Computed values

1. TiIn31P32 (space group P-43m): r²SCAN+rVV10 average volume per atom 25.4 A^3/atom
2. Ca6Si3O11(OH)2 (space group P-1): r2SCAN average volume per atom 12.4 A^3/atom; vs expt.: volume = 12.45 Å³/atom (diffraction)
3. B₃S₃F₃ (space group P6₃/m): optB86b-vdW average volume per atom 19.9 A^3/atom
4. Ti₂FeNiO₆ (space group P1̄): r²SCAN+U average volume per atom 10.4 A^3/atom
5. ordered InSe₀.₅S₀.₅ (space group R3m): r²SCAN+rVV10 average volume per atom 27.9 A^3/atom
6. YTh3C4 (space group R-3m): r2SCAN average volume per atom 18.5 A^3/atom
7. Ru₆Ca₄O₁₉ (space group I23): r2SCAN average volume per atom 12.9 A^3/atom
8. AlCrO3 (space group P63/mmc): r2SCAN average volume per atom 9.5 A^3/atom